MACE-MPA-0 (machine-learned potential) run on ordered W₀.₂Mo₀.₈C [Amm2] finished: lowest ω_opt(Γ) (< 0 if imaginary) = 126.1 cm-1
GFN1-xTB (tight binding) run on MoSSe [P6₃mc], +1.6% [11̄00] uniaxial strain, lateral dimensions fixed (remark: doubtful: it relaxed to a cell whose proportions differ from the given one's by over 8%; without LO-TO splitting) finished: ω_max(Γ) = 361 cm-1 [experimental value: MoSSe (Janus 2H-type monolayer, P3m1): highest zone-centre phonon = 444 cm⁻¹ (monolayer, 10 K, Raman)]
LDA run on ordered GeSe₀.₅Te₀.₅ [Cm], +2% (010) biaxial strain (remark: doubtful: the gap is so narrow that the bands may be inverted) finished: harmonic average of the effective mass of holes over crystal directions = 0.086 mₑ
PBE run on Pd₃Co₃GeSi₂ [P6̄], FM state finished: unit cell dimension a = 6.120 angstrom, c lattice constant = 3.625 angstrom, volumetric mass density = 8.825 g/cm^3, mean NN distance = 2.386 angstrom
RPBE run on NbW [Pm3̄m] finished: D(E) averaged from about 0.2 eV below to about 0.2 eV above EF = 0.571 states/eV per atom, mean Fermi speed = 8.357 10⁵ m/s
PET-OMat-S (machine-learned potential) run on Ti5C2N3 [I4/mmm], +1.5% uniaxial strain along [001] finished: average volume per atom = 9.9 Å3/atom
MS2 run on Ti2NbMoSi4 [Pmm2] finished: ΔEf = -0.32 eV atom⁻¹
SCAN run on LiInSnSb₂ [P4̄m2] finished: D(E) averaged from about 0.2 eV below to about 0.2 eV above EF = 0.395 states/eV per atom
PET-OMAD-S+D3(BJ) (machine-learned potential) run on InGaZnO4 [R3m], -3.6% uniaxial strain along [0001] finished: average volume per atom = 11.4 Å3/atom
PBE run on ordered WS₁.₇₅Se₀.₂₅ [P3m1], under 2 GPa finished: harmonic average of the effective mass of holes over crystal directions = 0.712 mₑ
EAM (force field) run on Co₁₀NiAg [P3m1] finished: elastic modulus C44 = 54.28 GPa, ν (Hill average) = 0.345, polycrystalline longitudinal elastic wave velocity vl = 5.245 km s⁻¹, transverse wave speed cT in a polycrystalline solid = 2.550 km s⁻¹, θD^el = 375.9 K
PBE0 run on ordered Ga₀.₅In₀.₅BN₂ [Cm] finished: theoretical direct band gap = 3.945 eV